Calculated properties

According to PET-OMat-S (machine-learned potential), AuNiS2 (P63/mmc) has a Debye temperature from elastic constants of 242.3 K. At the r²SCAN level, the cobalt platinum nickel silicide CoPtNiSi₃ (Pmm2, orthorhombic) shows a D(E) averaged from about 0.2 eV below to about 0.2 eV above EF of 0.517 states/eV per atom. Experimentally, unstrained Pt3Sn (Pm-3m) has a volume of 16.00 Å³/atom (diffraction). According to r2SCAN-L, Cu3Au-type Pt₃Sn (+1% uniaxial strain along [111]) has a volume per atom of 16.8 A^3/atom. According to MACE-MPA-0 (machine-learned potential), the Ni-Pt-Ag-Al compound NiPt₂AgAl₄ (Pmmm, orthorhombic) (remark: doubtful: it relaxed to a cell whose proportions differ from the given one's by over 8%) has a frequency of the lowest Γ-point optical mode (negative values denote imaginary frequencies) of 23.89 1/cm. According to GGA-PBEsol, HgGa₂O₂Se₂ (P1, triclinic) has a Debye temperature from elastic constants of 223.6 K. At the r²SCAN level, the ruthenium palladium aluminum germanide Ru₃Pd₃Al₅Ge (Cmm2, orthorhombic) shows a D_calc of 8.372 g/cc, a mean nearest-neighbor separation of 2.564 Å, a cell parameter a of 4.307 Å, a b-axis lattice constant of 12.92 Å, a length of lattice vector c of 5.918 Å and a mean bond length between the Ge site and its 14 nearest neighbours of 2.791 Å. Measurements on unstrained CuBS2 (I-42d) find a band gap of 3.61 eV (powder, UV-Vis diffuse reflectance). According to GGA-PBEsol, chalcopyrite CuBS₂ (+1.6% biaxial strain in the (100) plane) has a theoretical minimum direct band gap of 1.730 eV. At the GFN1-xTB (tight binding) level, TiSSe (I2₁2₁2₁, orthorhombic) (+2% uniaxial strain along [010]) (remark: doubtful: it relaxed to a cell whose proportions differ from the given one's by over 8%) shows a volume per atom of 23.6 A^3/atom.